* InHf2C [#194], cell parameters taken from Nb2InC: revPBE calculated energy band gap 0.00 eV [experiment: unstrained InHf2C (211 MAX phase, P63/mmc): band gap 0 eV (a metal, no gap)]
* TiWSSe3 [#156]: GFN1-xTB (tight binding) mean density of states in a window of roughly ±0.2 eV centred on E_F 0.275 states/eV per atom
* HfCl4 [P2/c], -1% uniaxial strain along [100]: DFT-LDA calculated energy band gap 3.48 eV
* Al2B3As5 [R3m]: MACE-MPA-0 (machine-learned potential) Hill-averaged shear modulus G_H 34.60 GPa, isotropic Young's modulus in the Voigt–Reuss–Hill (VRH) scheme 90.03 GPa
* ZnGaInO4 [#160]: r2SCAN meta-GGA calculated energy band gap 1.77 eV [experiment: ZnGaInO4 (R-3m): band gap 3.5 eV (single crystal)]
* ordered Hg0.2Zn0.8S [#119]: B3LYP calculated E_g (direct) 2.527 eV
* As [#221]: PET-MAD-S 1.6 (machine-learned potential) Hill-averaged shear modulus G_H 27.76 GPa, isotropic Young's modulus in the Voigt–Reuss–Hill (VRH) scheme 73.88 GPa, C11 159.0 GPa, C12 29.65 GPa, C44 14.45 GPa, ν_H 0.331 [experiment: As (R-3m): Young's modulus 39 GPa]
* Sc2YAlO6 [P-6m2]: GGA-PBEsol mass density 4.116 g cm⁻³, ⟨d_NN⟩ 2.015 Å, unit-cell parameter a 3.460 Å, c lattice constant 11.74 Å, ⟨d⟩ from the Y site to its 5 NNs 2.103 Å
* BiMnNa [#129], under biaxial strain of -0.75% in the (110) plane: r2SCAN meta-GGA total magnetic moment per atom 0.00 μ_B/atom
* MgAuCa6 [#12], cell parameters taken from Ca6AuAl: GGA-PBE mean density of states in a window of roughly ±0.2 eV centred on E_F 1.172 states/eV per atom
* rhombohedral AgSbTe2: GGA-PBEsol formation energy -0.08 eV per atom [experiment: AgSbTe2 (Fm-3m): formation enthalpy -0.115 eV/atom (298 K, EMF)]
* rutile TiO2 [P42/mnm], -2% biaxial strain in the (001) plane: DFT-LDA calculated energy band gap 1.80 eV [experiment: unstrained TiO2 (rutile, P42/mnm): band gap 3.03 eV (single crystal, at low temperature, 2pxy exciton peak at same energy, photoabsorption)]
* ordered Cd0.5Zn0.5S [#156]: GGA-PBE lowest optical phonon frequency at Γ (imaginary shown as negative) 53.13 cm-1
* TiGe [#216], cell parameters taken from PbGe: LDA (VWN)+SOC calculated E_g (direct) 0.395 eV
* ordered Hf0.5Ti0.5O2 [#119], at 12 GPa: GGA-PBEsol volume change -5.706 %
* MgIn2Te4 [I-4]: GGA-PBEsol (remark: without LO-TO splitting) highest optical phonon frequency at Γ 257 cm-1
* TaAlBa2O6 [#123]: SevenNet-0 (machine-learned potential) volume per atom 13.2 Å^3/atom
* CdCsI2Br [#47], +1.2% [010] uniaxial strain: GGA-PBEsol strain energy per atom 0.617 meV per atom, uniaxial stress (tension positive) 0.481 GPa
* Al8CuNi6Pt [#47]: r2SCAN meta-GGA mean density of states in a window of roughly ±0.4 eV centred on E_F 0.334 states/eV per atom
* TiZrHf2O8 [#82], under biaxial strain of +1.2% in the (100) plane: HSE06 hybrid DFT calculated energy band gap 5.11 eV
* Ga4TeSe3 [P3m1], +2.25% uniaxial strain along [11-20]: rVV10 mean transverse strain ε_trans -0.562 %
* SnHg2S3 [#164]: GGA-PBEsol C33 98.82 GPa, C44 21.34 GPa, ν_H 0.367, aggregate compressional wave velocity V_P 3.590 km/s, transverse sound velocity v_t of the polycrystalline aggregate 1.645 km/s, Debye temperature from elastic constants 199.6 K
* Hf7Ba2O16 [#148]: r2SCAN meta-GGA (remark: doubtful: it includes the strain energy of another functional's geometry) formation energy -3.79 eV per atom
* PdLaKO3 [#12], under biaxial strain of +1.6% in the (010) plane: SevenNet-l3i5 (machine-learned potential) volume per atom 17.1 Å^3/atom [experiment: unstrained PdLaKO3 (C2/m): volume 15.97 Å³/atom (294 K, diffraction)]